Al4 As1 P3 (R3m, #160); r²SCAN+D3(BJ); V/N 21 A^3/atom
Ag4 In1 Mg3 (R$\bar{3}$m, #166), under biaxial strain of +0.5% in the (0001) plane; SevenNet-l3i5 (machine-learned potential); V/N 19 A^3/atom
γ-Si3N4 (Fd-3m), -0.5% biaxial strain in the (001) plane; PET-OMat-S (machine-learned potential); V/N 8 A^3/atom; vs lab value: unstrained Si3N4 (P63/m): volume 10.39 Å³/atom (200 K, diffraction)
Al1 Au1 I4 (R$\bar{3}$m, #166); PBE+D3(BJ); V/N 31 A^3/atom